Computed values

At the PBEsol level, Y2Cu4As5 in I4/mmm, No. 139 (uniaxially strained by -0.8% along [110]) shows a V/N of 17 Å³/atom.

At the PBEsol level, Sc4AlSiNO8 in P21/c shows a Hill shear modulus of 66.77 GPa, a Hill Young's modulus EH of 175.6 GPa, a Poisson's ratio (Hill) of 0.315, a longitudinal wave speed cL in a polycrystal of 8.215 km s⁻¹ and a polycrystalline shear wave velocity of 4.268 km s⁻¹.

According to PBEsol, Rh2NiCuAl4 in Amm2 has an incompressibility of 180 GPa.

According to LAK, cubic perovskite BaNbO3 in Pm-3m has a D(E) averaged from about 0.2 eV below to about 0.2 eV above EF of 0.279 states/eV per atom.

At the GW (G0W0@r2SCAN) level, CuAgSbO3 in Pc shows a calculated Eg^dir of 2.031 eV.

At the r2SCAN+rVV10 level, a two-dimensional structure of TaMoS2Se2 (uniaxial ε = +1% along the shortest lattice translation) shows a D(E) averaged from about 0.2 eV below to about 0.2 eV above EF of 0.437 states/eV per atom.

Measurements on Ag3P11 (Cm) find a volume of 20.31 Å³/atom (diffraction). According to PBEsol, Ag3P11 in Cm, No. 8 has a V/N of 20 Å³/atom.

According to r2SCAN+D3(BJ), AgS2TaO7 in Cmcm, No. 63 (under biaxial strain of +1.6% in the (100) plane) (remark: doubtful) has a conduction-band effective mass of 2.21 m_e.